Simulation summary

[DFT (r2SCAN)] VTiZr2Si4 [#25], P = 9 GPa: cell volume per atom = 15 Å^3/atom
[PET-OMat-S+D3(BJ) (machine-learned potential)] Ni3Rb2S4 [#69]: cell volume per atom = 21 Å^3/atom
[PET-OMAD-S (machine-learned potential)] ordered Sc0.6Al0.4N [#12]: cell volume per atom = 10 Å^3/atom
[PET-OMAD-S (machine-learned potential)] Lu2CH2 [#119]: cell volume per atom = 19 Å^3/atom
[PET-OMat-S (machine-learned potential)] IrCo3 [Pm-3m]: cell volume per atom = 12 Å^3/atom
[SevenNet-0+D3(BJ) (machine-learned potential)] ZrTiS4 [P-3m1], +3% biaxial strain in the (0001) plane: cell volume per atom = 21 Å^3/atom
[DFT (PBE)] AgAlTe2 [I-42d], +1.6% biaxial strain in the (001) plane: cell volume per atom = 32 Å^3/atom [measured: unstrained AgAlTe2 (I-42d): volume 29.31 Å³/atom (diffraction)]
[DFT (PBE)] Mg2Zn3O5 [I-4m2]: cell volume per atom = 12 Å^3/atom
[PET-MAD-S 1.6+D3(BJ) (machine-learned potential)] Ga4TeSe2S [#156], ε_biax = +1.5% in the (0001) plane: cell volume per atom = 25 Å^3/atom
[CHGNet 0.3.0 (machine-learned potential)] Ga4As3Bi [#25]: cell volume per atom = 26 Å^3/atom
[PET-MAD-S 1.6 (machine-learned potential)] InGaZnO4 (IGZO) [#160], ε_biax = +1.6% in the (0001) plane: cell volume per atom = 12 Å^3/atom
[MACE-MPA-0 (machine-learned potential)] BaSnS3 [Imma]: cell volume per atom = 26 Å^3/atom